First-principles data

Crystal	Space group	System	Functional	Remark	Result	measured
RhCo4	Immm	-	LDA	-	total magnetic moment per atom 1.31 μ_B/atom	-
GaIn3Se4	P3m1	neutral Ga vacancy, 32-atom supercell	PBE+D3	doubtful: the moment doesn't fit the electron count, so bands are partly filled on this k-mesh	net spin magnetisation per cell 0.759 Bohr magnetons; largest single-site spin moment (m_max) 0.110 Bohr magnetons	-
GeO	P4/nmm	isolated sheet, 5-layer stack	rev-vdW-DF2	-	hole conductivity effective mass (directional harmonic mean) 1.260 mₑ	-
Si3GeC2O4	C2	-	MACE-MPA-0+D3(BJ) (machine-learned potential)	-	formation energy per atom -1.45 eV/atom	-
Al2NP	P3m1	(11-20) slab, film 6.9 angstroms in thickness	PBEsol	-	theoretical smallest direct gap 1.504 eV	-
In6P3Sb2As	Cm	(0 1 0) slab, film 13.0 angstroms in thickness	PBEsol	-	E_surf 0.46 J m-2	-
In3Ag2	P-3m1	(10-10) slab, film 12.2 angstroms in thickness	AM05	-	electron work function 4.12 eV	-
BiSrS2F	P4/nmm	-	MACE-MPA-0+D3(BJ) (machine-learned potential)	-	mean atomic volume 22.8 Å³ per atom	volume = 22.98 Å³/atom (300 K, diffraction)
HfSi	P6_3/mmc	(11-20) slab, film 9.3 angstroms in thickness	PET-OMAD-S (machine-learned potential)	-	E_surf 1.78 J m-2	-
TiSc2SiO7	Cm	(0 1 0) slab, film 13.0 angstroms in thickness	WC	-	electron affinity 2.44 eV	-
MoWSTe3	P3m1	P on the S site, substituted fraction x = 1/4	rev-vdW-DF2	-	ΔE_sub 1.20 eV	-
Ag2O	-	(111) film, about 11 Å thick, with S for the outermost O	PBEsol	-	electron affinity 4.58 eV	-
ZnAg6Si	Pmm2	Li on the Zn site, substituted fraction x = 1/4	PBE	-	a-axis lattice constant 2.938 Å; lattice constant b 9.141 Å; unit-cell edge length c 5.099 Å; average bond length at the dopant site (12 nearest neighbors) 2.833 Å; relative change in volume per atom 0.072 %	-
ZrO2	P42/nmc	(100) surface, 5.4 Å film	PBE	doubtful: it includes the strain energy of another functional's geometry	E_surf 1.54 J m-2	ZrO2 (tetragonal, P42/nmc): mean surface energy = 0.9 J/m² (nanostructure, surface enthalpy, nanocrystalline samples, area from XRD crystallite size, oxide melt solution calorimetry)
Pb2SSe	P4/nmm	neutral S vacancy, 32-atom supercell	rev-vdW-DF2	-	average outward relaxation of the first-neighbor shell around the defect -0.072 Å; largest host-atom relaxation distance 0.364 Å	-
ReNbS4	-	Ta on the Nb site in a sheet, dopant: Ta, 25%	HSE06@PBE	-	electron affinity 4.11 eV	-